In the lab, unstrained BeS (ZnS type, F-43m) shows a density of 2.36 g/cm³. B3 BeS (+0.5% uniaxial deformation along [110]) was studied in PBEsol, where its density equals 2.404 g/cm³, its mean distance to the nearest neighbour equals 2.094 Å, its shortest distance from Be to its first shell of neighbours equals 2.094 Å, its longest distance from Be to its first shell of neighbours equals 2.098 Å and its mean transverse strain equals -0.105 %.
Within PBEsol, tetragonal TiTaAl2 (P4/mmm, No. 123) (remark: doubtful) is found to have a mean Fermi velocity of 3.839 10⁵ m/s.
Within GW (G₀W₀@PBE), trigonal BeZnS2 (P3m1, No. 156) (+2% uniaxial deformation along [0001]) is found to have a computed smallest direct gap of 4.378 eV.
anti-CdCl2-type Cs2O (R-3m, No. 166) (at 4.5 gigapascals) was studied in mBJ, where its hole mass (harmonic mean over directions) equals 1.380 m_e.
Within GW (G₀W₀@PBE), tetragonal YInN2 (P-4m2, No. 115) is found to have a computed smallest direct gap of 2.192 eV.
Within TPSS, hexagonal ordered Si0.5Sn0.5 (P-6m2, No. 187) (-2.4% (0001) biaxial strain, out-of-plane dimension fixed) is found to have an energy relative to the unstrained cell of 15.71 meV/atom and a mean in-plane stress, positive in tension of -3.994 GPa.
Within PBE, Cs2AgSbCl6 double perovskite (Fm-3m) (at 6 GPa) is found to have an electron effective mass of 0.35 electron masses.
As measured, unstrained Li3Sb (Fm-3m) has a volume of 17.64 Å³/atom (diffraction). Within MACE-MPA-0 (machine-learned potential), cubic Li3Sb (-1.5% uniaxial deformation along [111]) is found to have a volume of 17.4 Å³ per atom.